First-principles data

formula & space group & case & theory & remark & result & observed \\
\hline
Be$_{3}$Al$_{2}$Si$_{6}$O$_{18}$ beryl & - & geometry optimized with r2SCAN & r2SCAN with independent particles and G0W0's gap, at long wavelengths & - & refraction index 1.49; birefringence 0.00271 & refractive index 1.57 (beryl, mean of principal indices), size of the birefringence 0.006 (beryl, at 589 nm, uniaxial negative) \\
Tl$_{2}$TeBr$_{6}$ & P4/mnc, tetragonal & - & DFT (r2SCAN) & - & E$_{coh}$ 2.30 eV per atom & - \\
tellurobismuthite (bismuth telluride) & - & - & HSEsol & - & effective isotropic shear modulus μ 18.6 GPa; polycrystalline Young's modulus E 45.9 GPa; Poisson's ratio (polycrystalline average) 0.235; single-crystal elastic constant C11 73.5 GPa; single-crystal elastic constant C12 19.8 GPa; single-crystal elastic constant C13 17.7 GPa & shear modulus 18 GPa (polycrystal, 300 K, resonant ultrasound), Young's modulus 32.4 GPa (single crystal, bulk, nanoindentation), C11 68.47 GPa (single crystal, 300 K), C12 21.8 GPa (280 K, ultrasound), C13 27 GPa (280 K, ultrasound) \\
strontium copper oxychloride & I4/mmm, tetragonal & - & DFT (PBEsol) & - & formation energy per atom -2.17 eV per atom & - \\
rubidium chlorate & R3m, rhombohedral & - & r2SCAN0 & - & formation energy per atom -0.76 eV per atom & formation enthalpy -402.9 kJ/mol (298.15 K, National Bureau of Standards evaluation of thermochemical measurements) \\
T′-neodymium cuprate & I4/mmm, tetragonal & - & r2SCAN+U, harmonic & without LO-TO splitting & top zone-centre optical mode 513 cm⁻¹ & highest zone-centre phonon 511 cm⁻¹ (tetragonal T' structure, single crystal, infrared reflectivity) \\
Ba$_{3}$Tb$_{2}$P$_{4}$S$_{16}$ & Pbcn, orthorhombic & - & BEEF-vdW & - & formation energy per atom -1.24 eV per atom & - \\
half-Heusler titanium nickel tin & - & - & r2SCAN0 & - & calculated smallest direct gap 2.43 eV & - \\
cotunnite-type SnCl2 & Pnma & - & hybrid DFT (HSE06) & - & lattice constant a 8.154 angstrom; b lattice parameter 4.274 angstrom; unit-cell parameter c 10.214 angstrom & a = 7.793, b = 4.43, c = 9.207 Å (diffraction, on the paper's own axes) \\
orthorhombic iodine & - & - & HSEsol & - & Debye characteristic temperature 113 K & Debye temperature 105 K (calorimetric, at T about half the Debye temperature) \\
B2 ScAl & - & - & PET-OMATPES (a learned potential that was trained on r2SCAN), at its own relaxed structure and not DFT's & - & formation energy per atom -0.47 eV per atom & - \\
orthorhombic strontium plumbate & Pnma, orthorhombic & geometry optimized with r2SCAN & hybrid DFT (HSE06) & - & calculated energy gap 1.46 eV & band gap 1.76 eV (optical) \\
perovskite KZnF3 & Pm-3m & - & r2SCAN+D3 & - & bulk modulus 87 GPa & bulk modulus 77.6 GPa (from measured elastic constants) \\
LiSrBO3 & P21/c & on the r2SCAN structure & TASK & - & calculated energy gap 7.11 eV & LiSrBO3 (P21/c): optical gap 5.81 eV (powder, Gd-doped phosphor study, sol-gel, diffuse reflectance) \\
MnP-type nickel monosilicide & Pnma, orthorhombic & - & revTPSS & - & effective isotropic shear modulus μ 83.8 GPa; polycrystalline Young's modulus E 219 GPa; Poisson's ratio (polycrystalline average) 0.309; single-crystal elastic constant C11 298 GPa; single-crystal elastic constant C12 192 GPa; single-crystal elastic constant C13 104 GPa & NiSi (Pnma): Young's modulus 132 GPa (average for polycrystalline thin film) \\
B19 TiPt & Pmma, orthorhombic & - & DFT (PBEsol) & - & lattice constant a 4.574 angstrom; b lattice parameter 2.740 angstrom; unit-cell parameter c 4.824 angstrom & a = 4.592, b = 2.761, c = 4.838 Å (powder, on the paper's own axes) \\
L21 Co$_{2}$VGa & - & - & BEEF-vdW & - & spin contribution to the Co magnetic moment 0.99 μ_B; spin contribution to the V magnetic moment 0.13 μ_B & - \\
skutterudite Fe4CeP12 & - & - & DFT (r2SCAN) & - & spin contribution to the Ce magnetic moment 0.00 μ_B & - \\
fluorite-type AuIn$_{2}$ & - & - & DFT (PBE) & - & atomic volume 24.9 Å³ per atom & volume 22.91 Å³/atom (diffraction) \\
SrBi2Nb2O9 & Cmc21 & - & r2SCAN+rVV10 & - & calculated smallest direct gap 2.76 eV & band gap 3.43 eV (orthorhombic) \\
α-cadmium sulfate & - & - & vdW-DF3-opt2 & - & atomic volume 12.2 Å³ per atom & volume 12.12 Å³/atom (diffraction) \\
MgCu2-type YFe$_{2}$ & - & - & B3LYP & - & atomic volume 18.5 Å³ per atom & - \\
AlH3 & R-3c & - & rVV10 & - & lattice constant a 4.497 angstrom; unit-cell parameter c 11.832 angstrom & a = 4.449, c = 11.804 Å (α) \\
EuZn$_{2}$P$_{2}$ & P-3m1, trigonal & - & PBE0 & - & calculated energy gap 1.29 eV & - \\